First-principles data

At the PET-OMat-S (machine-learned potential) level, LaIr2GeP (space group P4/nmm) shows a mean atomic volume of 17.9 Å3/atom.
At the MACE-MPA-0 (machine-learned potential) level, ordered Al0.5In0.5GaO3 (space group P31) shows a mean atomic volume of 14.9 Å3/atom.
According to MACE-MPA-0 (machine-learned potential), the Fe-Pd compound Fe4Pd5 (space group I4/mmm) has a mean atomic volume of 14.2 Å3/atom.
According to EAM (force field), the Co-Pd-Ni compound Co6PdNi (space group P3m1) has a mean atomic volume of 11.7 Å3/atom.
According to r2SCAN meta-GGA, the Ta-V-Mn-Os compound TaVMnOs (space group I4/mmm) has a mean atomic volume of 13.9 Å3/atom.
At the SG4 level, the Ti-Au-In compound TiAuIn (space group Cmcm) shows a mean atomic volume of 18.0 Å3/atom.
According to MACE-MPA-0 (machine-learned potential), the Sc-Ga-Sn compound Sc2GaSn3 (space group I41/amd) has a mean atomic volume of 22.5 Å3/atom.
At the r2SCAN meta-GGA level, CsVSSe2 (space group P-1) shows a mean atomic volume of 30.0 Å3/atom.
According to DFT (PBEsol), La3GaO (lanthanum gallium oxide) (space group P4/mmm) has a mean atomic volume of 23.2 Å3/atom.
According to WC, SrTe3 (strontium telluride) (space group P-421m) has a mean atomic volume of 31.2 Å3/atom.
At the r2SCAN meta-GGA level, Hf2N2Se (space group P-3m1) shows a mean atomic volume of 15.0 Å3/atom.
According to r2SCAN meta-GGA, NaCrSe2 (sodium chromium selenide) (space group R3m) has a mean atomic volume of 21.0 Å3/atom. As measured, NaCrSe2 (R-3m) has a volume of 20.34 Å³/atom (4 K, diffraction).